We ran r2SCAN on Ca1 Ge1 Rh3 Sn1 (space group P-6m2) (remark: without LO-TO splitting) and found that its highest optical phonon frequency at Γ is 267 1/cm.

We ran PET-OMat-S (machine-learned potential) on Ba2 Co1 Ga1 (space group R3m) (-0.5% uniaxial strain along [11-20]) (remark: without LO-TO splitting) and found that its highest optical phonon frequency at Γ is 180 1/cm.

We ran r2SCAN on c-boron nitride (-2.4% uniaxial strain along [001]) (remark: without LO-TO splitting) and found that its highest optical phonon frequency at Γ is 1070 1/cm. Experiment gives unstrained BN (zinc blende, F-43m) a highest zone-centre phonon of 1055 cm⁻¹ (UV Raman).

We ran PBEsol on ordered Mg0.25Hg0.75O (space group Cmcm) (remark: without LO-TO splitting) and found that its highest optical phonon frequency at Γ is 569 1/cm.

When As4 In2 Mg1 Sn1 (space group I-42m) (at 1 GPa) is calculated with PBE0+SOC (remark: without LO-TO splitting), the highest optical phonon frequency at Γ is 298 1/cm.

When Mo3 Ta2 Ti1 (space group P4/mmm) is calculated with PET-OMat-S (machine-learned potential) (remark: without LO-TO splitting), the highest optical phonon frequency at Γ is 255 1/cm.

When ordered In0.4Al0.6P (space group I-4m2) (at 3 GPa) is calculated with LDA (remark: without LO-TO splitting), the highest optical phonon frequency at Γ is 465 1/cm.

When As1 F1 O3 S1 (space group P21/m) is calculated with HSE06 (remark: without LO-TO splitting), the highest optical phonon frequency at Γ is 1063 1/cm.

When Al1 Ga1 In2 Se4 (space group C2) is calculated with LDA (remark: without LO-TO splitting), the highest optical phonon frequency at Γ is 364 1/cm.

We ran PBEsol on CsBa2TaO5 (space group Immm) (on the lattice of RbBa2TaO5) (remark: without LO-TO splitting) and found that its highest optical phonon frequency at Γ is 674 1/cm.

When cadmium metastannate (space group P21/m) (-1.5% uniaxial strain along [010]) is calculated with r2SCAN+D3(BJ) (remark: without LO-TO splitting), the highest optical phonon frequency at Γ is 692 1/cm.

When Fe2 Mn2 Pd1 Pt1 (space group P2/m) (on the lattice of Mn2Fe2PdNi) is calculated with PBEsol (remark: doubtful; without LO-TO splitting), the highest optical phonon frequency at Γ is 359 1/cm.

We ran PET-OMat-S+D3(BJ) (machine-learned potential) on rock-salt GaN (space group Fm-3m) (-2% biaxial strain in the (111) plane) (remark: without LO-TO splitting) and found that its highest optical phonon frequency at Γ is 273 1/cm. Measurements on unstrained GaN (F-43m) find a highest zone-centre phonon of 552 cm⁻¹.

When GaAl2BAs4 (space group Pmm2) is calculated with PET-OMat-S (machine-learned potential) (remark: without LO-TO splitting), the highest optical phonon frequency at Γ is 574 1/cm.

When FrInO2 (space group I-42d) (+2% uniaxial strain along [100], other dimensions held) is calculated with PBEsol (remark: without LO-TO splitting), the highest optical phonon frequency at Γ is 648 1/cm.

We ran r2SCAN on Cu2 K1 Rb1 Te4 Zr1 (space group P2) (remark: without LO-TO splitting) and found that its highest optical phonon frequency at Γ is 246 1/cm.

We ran GFN1-xTB (tight binding) on Al4 As2 P1 Sb1 (space group R3m) (remark: without LO-TO splitting) and found that its highest optical phonon frequency at Γ is 456 1/cm.

When LiHfIrSn (space group F-43m) is calculated with r2SCAN+D3(BJ) (remark: without LO-TO splitting), the highest optical phonon frequency at Γ is 388 1/cm.

We ran r2SCAN on M-yttrium tantalate (+2% uniaxial strain along [100]) (remark: without LO-TO splitting) and found that its highest optical phonon frequency at Γ is 814 1/cm. Experimentally, unstrained YTaO4 (C2/c) has a highest zone-centre phonon of 825 cm⁻¹ (powder, Raman at room temperature).

When lead diselenide (space group I4/mcm) (+0.75% uniaxial strain along [100]) is calculated with PBEsol (remark: without LO-TO splitting), the highest optical phonon frequency at Γ is 258 1/cm.

When ThSi2-type yttrium disilicide (space group I41/amd) is calculated with optB88-vdW (remark: without LO-TO splitting), the highest optical phonon frequency at Γ is 402 1/cm.

When C2 Cu1 K1 (space group P42/mmc) is calculated with HSE06 (remark: without LO-TO splitting), the highest optical phonon frequency at Γ is 2050 1/cm. When C2 Cu1 K1 (P42/mmc) is measured, the highest zone-centre phonon is 1959 cm⁻¹ (powder, Raman).

We ran PBEsol on Ag3 Al5 (space group P-6m2) (remark: without LO-TO splitting) and found that its highest optical phonon frequency at Γ is 280 1/cm.

We ran PBEsol on copper germanium sulfide (space group Imm2) (remark: without LO-TO splitting) and found that its highest optical phonon frequency at Γ is 386 1/cm.